Calculated properties

* LiIO3 (P63), +2% uniaxial strain along [0001]: HSE06 calculated bandgap energy 4.68 eV; vs expt.: unstrained LiIO3 (P63): band gap = 4.37 eV (298 K)
* thortveitite-type In2Si2O7: LAK calculated bandgap energy 3.48 eV
* ordered Cd0.5Zn0.5Te (P-4m2), +1.6% uniaxial deformation along [001]: GW (G0W0 from PBE) calculated bandgap energy 1.34 eV
* ordered In0.25Al0.75P0.75As0.25 (Pmm2): HSE06 calculated bandgap energy 2.11 eV
* ScGaAl2N4 (Pm), +1.5% uniaxial strain along [010]: HSE06 calculated bandgap energy 4.35 eV
* marcasite RuP2: LDA calculated bandgap energy 0.45 eV; vs expt.: optical gap = 1.0 eV (298 K, approximate, sintered sample, diffuse reflectance)
* ordered Ge0.2Si0.8 (R3m), (0001)-plane biaxial strain: +1.5%, cell clamped out of plane: PBE calculated bandgap energy 0.64 eV; vs expt.: Ge0.2Si0.8 (alloy, amorphous): optical gap = 1.62 eV (film, hydrogenated (a-Si1-xGex:H), glow discharge)
* RuFe3C4 (R3), strained +3.38% in shear between [11-20] and [1-100]: GW (G0W0 from PBE) calculated bandgap energy 0.28 eV
* NaC (I41/acd), +0.75% biaxial strain in the (001) plane: HSE06@PBE calculated bandgap energy 4.63 eV
* 3C-SiC, under biaxial strain of +4.5% in the (001) plane: GW (G0W0 from PBE) calculated bandgap energy 1.38 eV; vs expt.: unstrained SiC (3C, F-43m): band gap = 2.4 eV (300 K)
* GeCdSeTe (P-6m2): LDA calculated bandgap energy 0.00 eV
* gamma-Nb4N3 (I4/mmm): AM05 calculated bandgap energy 0.00 eV; vs expt.: Nb4N3 (tetragonal, I4/mmm): band gap = 0 eV (a metal, no gap)
* ordered Sn0.5Ge0.5Se, isolated sheet: PBE (remark: doubtful: the k-points may have missed a band edge, or a crossing of bands) calculated bandgap energy 1.06 eV
* ordered Ba0.5Sr0.5HfO3 (P4/mmm), under biaxial strain of +1.6% in the (110) plane: PBE calculated bandgap energy 3.66 eV
* MgO (Fm-3m), pressurized to 4.5 GPa: r²SCAN calculated bandgap energy 5.99 eV; vs expt.: MgO (rock-salt, Fm-3m) at ambient pressure: band gap = 7.8 eV (approximate)
* ordered Ga0.5Al0.5N (R-3m): rSCAN calculated bandgap energy 2.94 eV
* MgCd5S3Se3 (P3m1): PBE+D4 calculated bandgap energy 0.81 eV
* In2BAs3 (P3m1): PBE+SOC calculated bandgap energy 0.00 eV
* MoSeTe (P-3m1), under biaxial strain of +2% in the (0001) plane: GW (G0W0 from PBE) (remark: doubtful) calculated bandgap energy 0.70 eV
* pyrite-type FeTe2 (Pa-3): PBE calculated bandgap energy 0.00 eV; vs expt.: FeTe2 (Pnnm): band gap = 0.35 eV (electrical transport)
* LaScInBiO6 (Pm): LDA calculated bandgap energy 1.86 eV
* GeTi3O8 (P312), -4.5% [0001] uniaxial strain, lateral dimensions fixed: HSE06 calculated bandgap energy 5.31 eV
* ordered Ga0.5Al1.5O3 (R-3), under biaxial strain of +1% in the (0001) plane: PBE calculated bandgap energy 4.32 eV; vs expt.: Ga0.5Al1.5O3 (alloy, R-3c): band gap = 7.88 eV (film, XPS energy-loss onset)
* HgInGaTe4 (I-4), (001)-plane biaxial strain: +2.25%, cell clamped out of plane: HSE06@PBE calculated bandgap energy 1.10 eV
* BaCaHfZrO6 (Pmmm), at 9 GPa: PBE calculated bandgap energy 3.58 eV
* PtNiGeSi (Pmn21), under biaxial strain of +0.8% in the (100) plane: SCAN calculated bandgap energy 0.00 eV
* cubic SrF2: HSE06@PBE calculated bandgap energy 9.10 eV
* MoMnB2 (I41md): r²SCAN calculated bandgap energy 0.00 eV
* LiCdSn (P63/mmc): PBE+rVV10L calculated bandgap energy 0.00 eV
* LaY2LuO6 (Cm), +0.75% biaxial strain in the (100) plane: PBE calculated bandgap energy 3.61 eV
* RbYOSe (Pmm2), lattice fixed to that of RbLaOSe: HSEsol calculated bandgap energy 1.47 eV
* ordered Cd0.25Zn0.75Se (P3m1): r²SCAN calculated bandgap energy 1.41 eV; vs expt.: Cd0.25Zn0.75Se (alloy, F-43m): band gap = 2.46 eV (film, 15 K, photoluminescence)